DFT results

Crystal  Space group  Case  experimental value  Theory  Remark  Result
AlBiO3  C2/m  -2% biaxial strain in the (001) plane  -  r2SCAN+D3(BJ)  -  harmonic mean of the directional hole effective masses 1.304 m_e
SrTa2O6  C2/m  +1.5% biaxial strain in the (100) plane  -  DFT-PBEsol  -  harmonic mean of the directional hole effective masses 1.197 m_e; ΔE vs. the undeformed cell 3.624 meV/atom; mean biaxial stress (tension positive) 2.839 GPa
GeSn₂Zn₃O₆  P4mm  at 1 GPa  -  r2SCAN+rVV10  doubtful  harmonic mean of the directional hole effective masses 0.911 m_e
CdBH5  C2/c  -  -  GLLB-SC  doubtful  harmonic mean of the directional hole effective masses 1.231 m_e
Rb₂CaMgSb₂  Ima2  -  -  DFT (r2SCAN)  doubtful  harmonic mean of the directional hole effective masses 1.540 m_e
K₃BrI₂  Imm2  -  -  DFT-PBEsol  doubtful  harmonic mean of the directional hole effective masses 5.066 m_e
SrPbH₂O₂ClBr  P3m1  +1.6% uniaxial strain along [11-20], other dimensions held  -  DFT (r2SCAN)  -  harmonic mean of the directional hole effective masses 1.844 m_e; ΔE vs. the undeformed cell 0.736 meV/atom; stress along the uniaxial loading direction (positive for tension) 0.996 GPa
ordered BeS₀.₅Se₀.₅  I4̄2d  -  -  DFT-PBEsol  -  harmonic mean of the directional hole effective masses 0.532 m_e
Fr₂TeCl₆  Fm3̄m  +0.8% biaxial strain in the (110) plane  -  DFT (r2SCAN)  doubtful  harmonic mean of the directional hole effective masses 2.471 m_e
CaTiPb₂O₆  P4mm  -0.75% biaxial strain in the (001) plane  -  DFT (r2SCAN)  -  harmonic mean of the directional hole effective masses 0.726 m_e; ΔE vs. the undeformed cell 0.431 meV/atom; mean biaxial stress (tension positive) -0.799 GPa
MgSn5O6  P4mm  +1% biaxial strain in the (001) plane  -  DFT (r2SCAN)  -  harmonic mean of the directional hole effective masses 1.402 m_e
Rb₂MgIBr₃  Immm  -  -  DFT-PBEsol  -  harmonic mean of the directional hole effective masses 0.999 m_e
orthorhombic GeS  Pnma  -  hole mass 1.59 m_e (orthorhombic layered, along b, 77 K, ARPES)  r2SCAN+rVV10  -  harmonic mean of the directional hole effective masses 1.024 m_e
Sc₃FeO₆  Cmc2₁  -  -  LAK  not the ground state  harmonic mean of the directional hole effective masses 1.786 m_e; maximum local spin moment 3.974 μ_B
PbMgS₂  P3m1  -  -  DFT-PBEsol  -  harmonic mean of the directional hole effective masses 0.627 m_e
Rb₂TiWN₄  I4̄  -  -  WC  -  harmonic mean of the directional hole effective masses 0.666 m_e
BeMgHgSe₃  Cm  -  -  DFT (r2SCAN)  doubtful  harmonic mean of the directional hole effective masses 0.413 m_e
Ga2Al2PAs3  P3m1  -1% uniaxial strain along [0001]  -  PBEsol+D3(BJ)  -  harmonic mean of the directional hole effective masses 0.216 m_e; ΔE vs. the undeformed cell 1.020 meV/atom; stress along the uniaxial loading direction (positive for tension) -1.470 GPa
Cd₅HgS₃Se₃  P3m1  -  -  PBEsol+D3(BJ)  doubtful: the gap is so narrow that the bands may be inverted  harmonic mean of the directional hole effective masses 0.132 m_e
FeSi2  Cmce  at 2 GPa  FeSi2 (Cmce) at ambient pressure: hole mass 0.9 m_e (multi-band fit to Udono's measured conductivity)  r2SCAN+rVV10  -  harmonic mean of the directional hole effective masses 0.266 m_e
NaAlSiS₄  I4̄  on the lattice of AgAlSiS4  -  DFT-PBEsol  doubtful  harmonic mean of the directional hole effective masses 1.843 m_e
β-WO₃  Pbcn  +3.6% uniaxial strain along [001]  -  DFT (r2SCAN)  doubtful  harmonic mean of the directional hole effective masses 2.032 m_e
C₃H₉ClSi  P2₁/m  +1.8% shear strain between [001] and [010]  -  MGGAC  doubtful  harmonic mean of the directional hole effective masses 2.251 m_e
Ca3GeO5  P-43m  -0.5% biaxial strain in the (001) plane  -  DFT (r2SCAN)  doubtful  harmonic mean of the directional hole effective masses 2.092 m_e
BaSrGa₄O₈  P1  on the lattice of BaSrAl4O8  -  DFT-PBEsol  -  harmonic mean of the directional hole effective masses 1.259 m_e
Cs₂TeAt₆  I4/m  on the lattice of Rb2TeAt6  -  OFR2  doubtful  harmonic mean of the directional hole effective masses 1.056 m_e
As₂SSe₂  R3̄m  -1.2% uniaxial strain along [11-20]  -  TM  doubtful  harmonic mean of the directional hole effective masses 0.376 m_e
C₅H₅Cl₃Ti  P2₁/m  at 1 GPa  -  HSE06+D3(BJ)  doubtful  harmonic mean of the directional hole effective masses 3.399 m_e
CaTiSeO6  P-31c  -  -  MGGAC  -  harmonic mean of the directional hole effective masses 4.325 m_e
Föppl-structure LiO  -  -4.5% biaxial strain in the (10-10) plane  -  DFT (r2SCAN)  doubtful  harmonic mean of the directional hole effective masses 1.798 m_e
CSe₂  Pa3̄  at 1.5 GPa  -  mBJ  -  harmonic mean of the directional hole effective masses 1.044 m_e
C₃H₄I₂O₂  P2₁/c  -  -  DFT (LDA)  -  harmonic mean of the directional hole effective masses 2.618 m_e